[HSE] CaBe₂As₂ [P-3m1]: calculated band gap = 1.29 eV
[HSE] Ti₂Pt₂NiCuAl₂ [P-4m2]: calculated band gap = 0.00 eV
[HSE] Zr₃Si₅ [P-62m]: calculated band gap = 0.00 eV
[PBE0-1/3] BaNb₂O₆ [Pbam]: calculated band gap = 5.70 eV; vs experimental value: BaNb2O6 (C2221): band gap = 3.77 eV (powder, diffuse reflectance)
[HSE] BeAg₂GeSe₄ [I-42m]: calculated band gap = 0.87 eV
[CAM-B3LYP] monoclinic Ag₂CO₃, under 7.5 GPa: calculated band gap = 5.32 eV; vs experimental value: Ag2CO3 (monoclinic, P21/m) at ambient pressure: band gap = 2.5 eV
[HSE12s+SOC] Cs₂Al₂P₂S [C2/m], biaxially strained by +1% in the (001) plane: calculated band gap = 2.57 eV
[HSE] SrPdF₆ [Fm-3m], at the lattice parameters of CaPdF₆: calculated band gap = 4.77 eV
[HSE] CsNaSn₂O₃ [C2]: calculated band gap = 2.51 eV
[HSE] anatase-type SnO₂: calculated band gap = 3.47 eV; vs experimental value: SnO2 (rutile, P42/mnm): band gap = 3.8 eV (powder, UV-vis-NIR diffuse reflectance)
[HSE] PbZnSe₂ [Pmn2₁]: calculated band gap = 1.85 eV
[HSE] Si [Pbam]: calculated band gap = 1.53 eV; vs experimental value: Si (phase not stated): band gap = 1.12 eV (indirect, intrinsic)
[HSE] RhAs [Pnma]: calculated band gap = 0.00 eV; vs experimental value: band gap = 0 eV (B31, a metal, no gap)
[r²SCAN] MoZrCrRu [P4mm]: calculated band gap = 0.00 eV
[HSE] MgZrZn6 [P4/mmm]: calculated band gap = 0.00 eV
[r²SCAN] PbSnSSe [R3m], under 1.5 GPa (remark: doubtful: the gap is so narrow that the bands may be crossed or inverted): calculated band gap = 0.11 eV
[HISS] W₃MoS₄Te₄ [P3m1], biaxially strained by -3% in the (0001) plane: calculated band gap = 0.00 eV
[DFT-LDA] SrPdTe [I4₁md] (remark: doubtful: the gap is so narrow that the bands may be crossed or inverted): calculated band gap = 0.03 eV
[LAK] Li₄NI [P4/nmm]: calculated band gap = 0.93 eV
[LAK] CsHgBrICl [P21/m]: calculated band gap = 2.59 eV
[HSE] ScPdGe [P-62m], on the lattice of TiPdGe: calculated band gap = 0.00 eV; vs experimental value: unstrained ScPdGe (P-62m): band gap = 0 eV (a metal, no gap)
[r²SCAN] MgCd₂Hg₂Te₅ [Imm2]: calculated band gap = 0.66 eV
[AM05] GaAlBP3 [P3m1]: calculated band gap = 0.84 eV
[DFT-LDA] MgBe₂SeS₂ [Cc], +2.4% [001] uniaxial strain: calculated band gap = 2.80 eV
[HSE06+D3(BJ)] CuSiO3 [Pmma], +1% biaxial strain in the (001) plane, other dimensions held (remark: not the ground state): calculated band gap = 3.85 eV; vs experimental value: unstrained CuSiO3 (dehydrated dioptase, R-3): band gap = 3.52 eV (powder, 300 K, UV-VIS reflectance)
[HSE] NbRhCu₄ [F-43m], under 9 GPa: calculated band gap = 0.00 eV
[r²SCAN] BaBiAsO₆ [P312], at the lattice parameters of SrBiAsO₆: calculated band gap = 2.32 eV
[HSE] BaHBrCl [Pm], biaxially strained by -0.5% in the (001) plane: calculated band gap = 6.31 eV
[HSE12] La2MnO4 [I4/mmm] (remark: doubtful: the run may have ended in a false, metastable or unconverged electronic or spin state): calculated band gap = 2.94 eV
[r²SCAN] RuCuAl₂ [R3m]: calculated band gap = 0.00 eV
[WC] VZn₃ [Cmcm]: calculated band gap = 0.00 eV
[DFT-LDA] ZnBeSi₂As₄ [I-4]: calculated band gap = 1.10 eV